Calculated properties

ordered Al$_{0.5}$In$_{0.5}$GaO$_3$ (P$\bar{3}$m1) by SevenNet-l3i5+D3(BJ) (machine-learned potential) -> elastic stiffness c44 95.85 GPa, ν$_H$ 0.340, v$_L$ (polycrystal) 6.997 km s⁻¹, v$_t$ (polycrystal) 3.442 km s⁻¹, elastic-constant Debye temperature T$_D$ 520.4 K
MoHfNa$_2$O$_6$ (R3) by PET-OMAD-S (machine-learned potential) -> elastic stiffness c44 51.71 GPa, ν$_H$ 0.283, v$_L$ (polycrystal) 5.972 km s⁻¹, v$_t$ (polycrystal) 3.283 km s⁻¹, elastic-constant Debye temperature T$_D$ 476.5 K
WSe$_3$ (Pm$\bar{3}$m) by DFT-r2SCAN -> elastic stiffness c44 18.93 GPa, ν$_H$ 0.324, v$_L$ (polycrystal) 4.656 km s⁻¹, v$_t$ (polycrystal) 2.376 km s⁻¹, elastic-constant Debye temperature T$_D$ 256.1 K
Ba2TiSnO6 (P4/mmm) by rigid-ion Morse (force field) -> elastic stiffness c44 111.9 GPa, ν$_H$ 0.257, v$_L$ (polycrystal) 6.493 km s⁻¹, v$_t$ (polycrystal) 3.714 km s⁻¹, elastic-constant Debye temperature T$_D$ 516.7 K
face-centered cubic Pd by DFT-r2SCAN -> elastic stiffness c44 63.43 GPa, T$_m$ 1512 K, ν$_H$ 0.395, v$_L$ (polycrystal) 4.538 km s⁻¹, v$_t$ (polycrystal) 1.890 km s⁻¹, elastic-constant Debye temperature T$_D$ 258.2 K [experiment: C44 = 71.7 GPa (single crystal, 300 K, adiabatic), melting point = 1550 °C, or 1823 K (rounded to nearest 10 C), Poisson's ratio = 0.39 (fcc, 298 K, annealed), longitudinal speed of sound = 4.57 km/s (ultrasonic), transverse speed of sound = 1900 m/s (fcc), Debye temperature = 274 K (bulk value)]
HgMg3S2Te2 (P3m1) by PET-OMat-S (machine-learned potential) -> elastic stiffness c44 12.57 GPa
Li (Im$\bar{3}$m) by DFT-PBEsol -> elastic stiffness c44 10.84 GPa, ν$_H$ 0.356 [experiment: C44 = 8.8 GPa (bcc, 298 K), Poisson's ratio = 0.346 (Voigt-Reuss-Hill average of measured elastic constants)]
PdRu$_3$Li$_3$O$_8$ (R$\bar{3}$m) by PET-OMat-S (machine-learned potential) -> elastic stiffness c44 22.19 GPa, ν$_H$ 0.390, v$_L$ (polycrystal) 4.718 km s⁻¹, v$_t$ (polycrystal) 2.001 km s⁻¹, elastic-constant Debye temperature T$_D$ 308.8 K
Li3Ge2 (P4/mbm) by PET-OMat-S (machine-learned potential) -> elastic stiffness c44 21.88 GPa, ν$_H$ 0.271
ordered Mg$_{0.5}$Zn$_{0.5}$S$_{0.5}$Se$_{0.5}$ (R3m) by PET-OMAD-S (machine-learned potential) -> elastic stiffness c44 16.15 GPa
ordered Mg$_{0.1}$Cd$_{0.1}$Hg$_{0.8}$Se (P3m1) by MACE-MPA-0 (machine-learned potential) -> elastic stiffness c44 11.48 GPa, ν$_H$ 0.354, v$_L$ (polycrystal) 2.878 km s⁻¹, v$_t$ (polycrystal) 1.369 km s⁻¹, elastic-constant Debye temperature T$_D$ 146.6 K
ordered HgS$_{0.25}$Se$_{0.5}$Te$_{0.25}$ (P3m1) by Stillinger-Weber (force field) -> elastic stiffness c44 16.47 GPa, ν$_H$ 0.348, v$_L$ (polycrystal) 3.013 km s⁻¹, v$_t$ (polycrystal) 1.455 km s⁻¹, elastic-constant Debye temperature T$_D$ 159.2 K